DFT results

rhombohedral Ge1 Si1 [R-3m], under biaxial strain of -1% in the (11-20) plane by GFN1-xTB (tight binding) => strain energy per atom 2.192 meV/atom, average in-plane normal stress (+ tensile, − compressive) -1.517 GPa
AlSb (aluminum antimonide) by DFT (PBE) => theoretical E_gap 1.25 eV; vs experimental value: band gap = 1.65 eV (indirect)
trigonal S1 Se1 V1 [P3m1], at the lattice parameters of SnSSe by DFT-LDA => magnetization M 0.38 Bohr magnetons per atom
hexagonal SiO2 (silica) [P6422], [1-100] axis strained uniaxially by +2.4% by non-SCC DFTB (tight binding) => atomic volume 13.1 Å³/atom; vs experimental value: unstrained SiO2 (P6222): volume = 13.23 Å³/atom (diffraction)
tetragonal Ge2 Ni1 Ta1 [I4/mmm] by DFT (PBE) => formation energy per atom 0.09 eV atom⁻¹
trigonal Al4 B1 N6 Y1 [P3m1] by MACE-MPA-0 (machine-learned potential) => atomic volume 11.2 Å³/atom
cubic Ru (ruthenium) [Fm-3m] by SevenNet-l3i5 (machine-learned potential) => longitudinal sound velocity v_l (polycrystalline) 6.060 km/s, isotropic aggregate V_S 2.765 km/s, elastic-constant Debye temperature T_D 385.2 K; vs experimental value: Ru (A3, P63/mmc): Debye temperature = 580 K; Ru (P63/mmc): longitudinal speed of sound = 6.75 km/s (single crystal); Ru (hcp, P63/mmc): transverse speed of sound = 3740 m/s
tetragonal Ag1 Cu1 La2 Sb4 [P-4m2] by DFT (PBE) => DOS near E_F (about ±0.2 eV) 0.281 states/eV per atom